Calculated properties

CaSc2HfO6 [R-3]; PBEsol+U; theoretical bandgap energy 4.48 eV
ordered Cd0.6Zn0.4Se0.4Te0.6 [Imm2], +2% biaxial strain in (010), no Poisson relaxation; DFT-LDA; theoretical bandgap energy 0.42 eV
Na2HgSiS3Se [Cm]; evGW0@PBEsol; theoretical bandgap energy 2.38 eV
ordered ZrTa0.5Nb0.5Ge [P-4m2]; revTPSS; theoretical bandgap energy 0.00 eV
magnesium selenide [P21/m], under an applied pressure of 1.5 GPa; HISS+SOC; theoretical bandgap energy 3.13 eV [observed: MgSe (zinc blende, F-43m) at ambient pressure: band gap = 4.05 eV (300 K)]
face-centered cubic iridium, +0.8% axial strain in the [110] direction; HSE; theoretical bandgap energy 0.00 eV [observed: unstrained Ir (Fm-3m): band gap = 0 eV (a metal, no gap)]
LaScIn2O6 [R-3], at the lattice parameters of LaAlIn2O6; HSE; theoretical bandgap energy 4.75 eV
Ta2CSi [Pmc21]; DFT-LDA; theoretical bandgap energy 0.00 eV
WMo2Pt [Ama2], on the lattice of TiMo2Pt; HSE; theoretical bandgap energy 0.00 eV
V2TaIr [P42/mmc]; HSEsol; theoretical bandgap energy 0.00 eV
SrCaNCl [R3m]; GW (G0W0@r²SCAN); theoretical bandgap energy 3.60 eV
RbPS3 [Immm]; GGA-PBEsol; theoretical bandgap energy 1.61 eV
GaAlPSb [Pmm2], +2% biaxial strain in the (010) plane; SCAN0; theoretical bandgap energy 1.37 eV
indium monoselenide [Pnnm], at the lattice parameters of InS; HSE; theoretical bandgap energy 1.39 eV [observed: unstrained InSe (phase not stated): band gap = 1.3 eV (300 K)]
YCuIn3 [I4mm]; WC; theoretical bandgap energy 0.00 eV
Al5N2P2Sb [R3m]; HSE; theoretical bandgap energy 0.00 eV
ordered Cd0.6Hg0.4S [R3m], -3% axial strain in the [0001] direction; HSE; theoretical bandgap energy 1.15 eV
Mg2PbGeP2As2 [C2]; HSE; theoretical bandgap energy 1.29 eV
Mg2Zr2Ag [I4/mmm]; HSE; theoretical bandgap energy 0.00 eV
Cs4OI2 [I4/mmm]; AM05; theoretical bandgap energy 1.13 eV
S [P3221], +1.2% shear strain between [1-100] and [11-20]; PBEsol0; theoretical bandgap energy 4.03 eV [observed: unstrained S (Fddd): band gap = 2.5 eV]
defect chalcopyrite ZnGa2Se4 [I-4]; HSE; theoretical bandgap energy 2.53 eV [observed: band gap = 2.47 eV (powder, 295 K, diffuse reflectance)]
indium arsenide [I4/m]; GGA-PBEsol; theoretical bandgap energy 0.00 eV [observed: InAs (phase not stated): band gap = 0.36 eV (300 K, thermal band gap)]
indium monosulfide [R3m], -3.6% biaxial strain in (0001), no Poisson relaxation; DFT-LDA; theoretical bandgap energy 1.09 eV [observed: unstrained InS (β, orthorhombic, Pnnm): band gap = 2.07 eV (indirect)]
ordered Sc0.5Al0.5N [R3m]; GLLB-SC; theoretical bandgap energy 5.46 eV
KAlSnO4 [I-4]; RS-DDH; theoretical bandgap energy 6.63 eV
ordered AgAlS0.5Te1.5 [C2]; DD-r²SCANH; theoretical bandgap energy 2.46 eV
Cs2AgPBr6 [Fm-3m]; HSE; theoretical bandgap energy 1.19 eV
PbCdSnS3 [P3m1], (0001) in-plane biaxial strain of -1.5%; HISS; theoretical bandgap energy 0.82 eV
As3PSe6 [Pm], on the lattice of As3PTe6; rVV10; theoretical bandgap energy 0.15 eV
Ta2PtCu3 [R-3m], on the lattice of Ta2PtAl3; HSEsol; theoretical bandgap energy 0.00 eV
ordered Mg0.75Cd0.25Te [P-43m], under an applied pressure of 4 GPa; M11; theoretical bandgap energy 7.33 eV [observed: Mg0.75Cd0.25Te (alloy, F-43m): band gap = 2.8 eV (film)]